Computed values

formula	symmetry	system	experimental value	functional	remark	result
WIn2BiO8	Cmmm	-	-	TPSS	-	density of states within about 0.4 eV of the Fermi level 0.108 states/eV per atom
MoW3C4	Cm	-	-	PBEsol	-	bulk modulus 230 GPa
GaAl3N2P2	Cmm2	-	-	HSE06	-	shear modulus (Hill average) 74.00 GPa; Young's modulus (Hill average) 186.4 GPa; Poisson's ratio (Hill average) 0.259; Vickers hardness (empirical estimate) 11.17 GPa; longitudinal speed of sound in a polycrystal 8.253 km/s; transverse speed of sound in a polycrystal 4.705 km/s
anticotunnite Li2O	-	[100] axis strained uniaxially by +1.6%	-	LC-ωPBE	-	calculated smallest direct gap 13.23 eV
CdAl4As4Te	R3m	-	-	mBEEF	doubtful	mean electron mass 0.37 m_e
KIrS2	R-3m	-	-	PET-MAD-S 1.6+D3(BJ) (machine-learned potential)	-	shear modulus (Hill average) 41.04 GPa; Young's modulus (Hill average) 103.4 GPa; elastic constant C11 171.8 GPa; elastic constant C12 52.19 GPa; elastic constant C13 45.98 GPa; elastic constant C33 73.22 GPa
Ga5AlSb6	R3	-	-	HSE06	-	calculated smallest direct gap 0.757 eV
Zn2Si	Fm-3m	-	-	PBEsol	without LO-TO splitting	top optical phonon 254 cm-1
CdZn6S7	R3m	+1.8% shear strain between [11-20] and [0001]	-	HSE06	-	calculated band gap 2.75 eV
AlAgCu4	F-43m	-	-	PBEsol	-	bulk modulus 140 GPa
Ga3Al2P4Sb	R3m	-	-	LC-ωPBE	-	calculated band gap 4.75 eV
V4Mo	R-3m	at p = 16 GPa	-	TM	-	volume 12.9 Å³/atom
CsRbLi4Bi2	Pmm2	-	-	LDA	-	volume 29.9 Å³/atom
RbAsSe3	Immm	-	-	r²SCAN	doubtful	hole mass (harmonic mean over directions) 0.769 m_e
BeZn3O4	I-42m	at p = 2.5 GPa	-	DD-PBE0	-	calculated band gap 4.21 eV
Pt2SeS	Fmmm	-2.25% uniaxial strain along [100]	-	PET-OMAD-S (machine-learned potential)	-	volume 19.5 Å³/atom
NbTeS4	C2/m	-	-	r²SCAN+D3(BJ)	doubtful: the cell and its end members may not have kept one structure	energy of mixing from TeS2 and NbS2 in the C2 structure 76.25 meV/atom
cotunnite HfO2	Pnma	-	HfO2 (P21/c): volume 11.53 Å³/atom (diffraction)	r²SCAN+SOC	-	volume 9.9 Å³/atom
Mg4SSe3	Pmmm	-	-	PBEsol	-	density 3.894 g/cm³; mean distance to the nearest neighbour 2.666 Å; lattice constant a 3.804 Å; lattice constant b 5.387 Å; lattice constant c 7.619 Å; mean distance from the Mg site to its 6 nearest neighbours 2.693 Å
LaInO3	P63/mmc	-1.2% biaxial strain in the (0001) plane	-	PBEsol	without LO-TO splitting	top optical phonon 612 cm-1
AlBiO4	P3_121	-	-	HSE06	doubtful: it includes the strain energy of another functional's geometry	energy of formation -1.48 eV/atom
CrIr5	Cmmm	-	-	r²SCAN+rVV10	-	net moment 0.19 μB/atom
chalcopyrite BeGeAs2	-	-	-	PBEsol	-	lowest optical phonon at the zone centre (negative if imaginary) 95.21 cm⁻¹; mean lattice thermal conductivity at 300 K 40.63 W/(m K); lattice thermal conductivity across the c axis at 300 K 40.58 W/(m K); lattice thermal conductivity along the c axis at 300 K 40.74 W/(m K); mean lattice thermal conductivity at 300 K with a single isotope of each element 42.49 W/(m K)
TaW5Mo2	I4/mmm	-	-	HSE06	without LO-TO splitting	top optical phonon 271 cm-1